First-principles data

| compound | space group | case | measured | theory | remark | result |
|---|---|---|---|---|---|---|
| Ga3Sc2AlP3N3 | Cm | - | - | PBEsol | - | mean nearest-neighbour (NN) distance of nitrogen for a coordination number of 4 1.993 angstrom; mean nearest-neighbour (NN) distance of phosphorus for a coordination number of 4 2.449 angstrom |
| (0001) ilmenite MgTiO3 surface | - | thickness t = 18.5 Å | - | r2SCAN | - | VBM depth below vacuum 6.01 eV |
| InB2N3 | #167 | atomically thin sheet, 1 monolayer | - | HSE06@PBE | - | CBM depth below vacuum 1.73 eV |
| ScSbSTe2 | R3m | - | - | LDA | - | mean atomic volume 26.2 Å³ per atom |
| NbN | #189 | - | NbN (Fm-3m): volume 10.52 Å³/atom (diffraction) | PBEsol | - | mean atomic volume 11.2 Å³ per atom |
| (110) WMoN surface | #109 | thickness t = 7.5 Å | - | PBE | doubtful: it includes the strain energy of another functional's geometry | surface energy per unit area 2.69 J/m2 |
| Sb4As3Br3 | #2 | neutral missing As atom (v_As) (6-fold site), 40-site supercell, all Δμ = 0 relative to the elemental phases | - | MACE-MPA-0 (machine-learned potential) | doubtful: it includes the strain energy of another functional's geometry | E_f 0.33 eV |
| WMoAl10 | P312 | Cd substituting for Al (site 2 of 5), 1 in 30 | - | PW91 | doubtful: it includes the strain energy of another functional's geometry | substitution energy E_sub 1.43 eV |